Simulation summary

- LiIn (Fd-3m, #227): vdW-DF-cx single-crystal elastic constant C33 40.6 GPa, single-crystal elastic constant C44 30.4 GPa, single-crystal elastic constant C66 30.4 GPa; vs expt.: C44 26.36 GPa (single crystal, 293 K, ultrasonic)
- wurtz-stannite AgCd2GaS4: HSEsol ΔH_f -0.70 eV atom⁻¹
- α-gadolinium: LAK Gd spin magnetic moment m_s 7.56 μ_B; vs expt.: ordered moment 6.44 μB (single crystal, for Gd, local 4f moment by spin density integration, below saturation at unstated measurement temperature, excludes conduction electron polarization, polarized neutron diffraction)
- wulfenite (lead molybdate): vdW-DF3-opt2 (remark: without LO-TO splitting) highest phonon wavenumber at q = 0 (without LO–TO splitting) 856 cm⁻¹; vs expt.: highest zone-centre phonon 866 cm⁻¹ (powder, Raman)
- MgS (F-43m): r²SCAN0 calculated band gap 5.64 eV
- rutile MgF2 (P42/mnm), on the r2SCAN structure: HSE06 calculated band gap 9.47 eV; vs expt.: optical gap 11.8 eV (single crystal, approximate one-photon absorption edge)
- B33 ZrPd: revPBE V/N 19.6 Å^3/atom
- iridium trisilicide (IrSi3) (P6_3mc, #186): BLYP cell length a 4.858 angstrom, lattice constant c 6.712 angstrom; vs expt.: a = 4.35, c = 6.63 Å (hexagonal)
- Fe2P-type Pt2Ge: r²SCAN+rVV10 ΔH_f -0.36 eV atom⁻¹
- Heusler Pd2HfGa: r²SCAN+D3 ΔH_f -0.76 eV atom⁻¹
- strontianite (SrCO3) (Pnma): rev-vdW-DF2 incompressibility 63 GPa; vs expt.: bulk modulus 59 GPa (strontianite (aragonite type), single crystal, 298 K, adiabatic, aggregate from single-crystal stiffnesses, Brillouin spectroscopy)
- Ba3MgSb2O9 (P6_3/mmc, #194): revPBE+D3 ΔH_f -2.31 eV atom⁻¹
- KBO2 (R-3c): PBE0 cell length a 12.774 angstrom, lattice constant c 7.434 angstrom; vs expt.: a = 12.77, c = 7.35 Å
- orthorhombic bismuth sulfide: PBEsol (remark: the highest of several in any direction) ν_LO(Γ) 289 cm⁻¹
- rock-salt sodium chloride: BLYP high-frequency dielectric constant ε_∞ 2.43; vs expt.: electronic permittivity 2.33 (290 K)
- bixbyite indium oxide: PBE ΔH_f -1.56 eV atom⁻¹; vs expt.: formation enthalpy -925.79 kJ/mol (cubic, 298.15 K)
- Ag2PdO2 (Immm, #71): SCAN ΔH_f -0.33 eV atom⁻¹
- tin selenohypodiphosphate (Sn2P2Se6) (P2_1/c, #14): optB86b-vdW cell length a 6.916 angstrom, b 7.666 angstrom, lattice constant c 11.643 angstrom, lattice angle β 124.64 degrees; vs expt.: a = 6.808, b = 7.682, c = 11.667 Å (single crystal, 293 K, single-crystal X-ray diffraction, on the paper's own axes)
- half-Heusler zirconium nickel tin (F-43m, #216), structure relaxed at the r²SCAN level: DD-RSH-CAM with spin-orbit coupling calculated direct band gap 0.62 eV; vs expt.: smallest direct gap 1.0 eV (half-Heusler, single crystal, optical reflectivity with Kramers-Kronig analysis)
- Co2Al5 (P6_3/mmc, #194): r²SCANh Co spin magnetic moment m_s 0.00 μ_B
- berthierite (FeSb2S4): LAK calculated band gap 0.78 eV
- Sc3CrO6 (R-3, #148): B3LYP ΔH_f -3.58 eV atom⁻¹
- CeOs4P12 (Im-3): SCAN ΔH_f -0.69 eV atom⁻¹
- NbAu2 (P6/mmm, #191): LAK V/N 18.1 Å^3/atom; vs expt.: volume 16.69 Å³/atom (diffraction)
- rhombohedral BiFeO3 (R3c): PBE (remark: in its own antiferromagnetic order) total magnetic moment per atom 0.00 μ_B/atom; vs expt.: BiFeO3 (perovskite): saturation moment per atom 0.01 μB (in a saturating field, 5 K, weak ferromagnetism of canted antiferromagnet, epitaxial film, SQUID magnetometry)
- Cs2HgSn3S8 (P212121): r²SCAN, corrected for spin-orbit coupling ΔH_f -0.74 eV atom⁻¹
- hemimorphite (Zn4Si2O7(OH)2·H2O): HSE06+D3 calculated direct band gap 5.49 eV
- double perovskite barium zinc tungstate: r2SCAN V/N 13.4 Å^3/atom; vs expt.: volume 13.37 Å³/atom (diffraction)
- KAg2SbS4 (I-42m, #121), using the r2SCAN-rVV10 relaxed structure: mBJ calculated direct band gap 1.58 eV
- Ba2YInTe5 (Cmc2_1, #36): LAK V/N 39.3 Å^3/atom; vs expt.: volume 35.49 Å³/atom (153 K, diffraction)
- paraelectric cesium dihydrogen phosphate: r²SCAN+rVV10 longitudinal wave velocity v_l 3.54 km/s, speed of sound (shear) 1.86 km/s, Debye temperature 247 K
- NaCeP2Se6 (P21/c): revPBE ΔH_f -0.73 eV atom⁻¹